Calculated properties

| crystal | symmetry | case | theory | volume [Å³/atom] | experiment |
|---|---|---|---|---|---|
| Nb$_{3}$Ru | Fm-3m | - | DFT-r2SCAN | 17 | - |
| Li$_{2}$Al$_{2}$VO$_{5}$ | P-1 | - | r2SCAN+U | 8 | - |
| CsDyMgSe3 | Cmcm | - | DFT-r2SCAN | 32 | - |
| Mn$_{8}$Fe$_{8}$Si$_{15}$ | P1 | without spin polarization | DFT-r2SCAN | 11 | - |
| La$_{6}$CrO$_{12}$ | R-3 | - | DFT-r2SCAN | 16 | - |
| gallium orthovanadate | I-43d | - | DFT-r2SCAN | 19 | - |
| Sr$_{2}$Bi$_{2}$HfTa$_{2}$O$_{12}$ | Pc | - | r2SCAN+rVV10 | 14 | - |
| TaRh | Pmma | - | DFT-r2SCAN | 16 | - |
| HeAl$_{16}$ | Im-3m | - | DFT-r2SCAN | 16 | - |
| Al$_{2}$TeO$_{6}$ | P321 | - | DFT-HSE06 | 10 | - |
| AgF | P63/mmc | - | DFT-r2SCAN | 18 | AgF (Fm-3m): volume = 14.89 Å³/atom (diffraction) |
| ordered Ge$_{0.5}$Si$_{0.5}$O$_{2}$ | P3$_{1}$21 | - | r2SCAN+rVV10 | 13 | - |
| Ag$_{3}$Al$_{2}$Si$_{2}$O$_{9}$ | I4$_{1}$/amd | - | DFT-r2SCAN | 18 | - |
| CuTiRuO6 | Pna21 | - | DFT-r2SCAN | 10 | - |
| Ba3SnS5 | P4/ncc | - | r2SCAN+rVV10 | 28 | - |
| TiSnS$_{2}$ | P-3m1 | - | r2SCAN+rVV10 | 21 | - |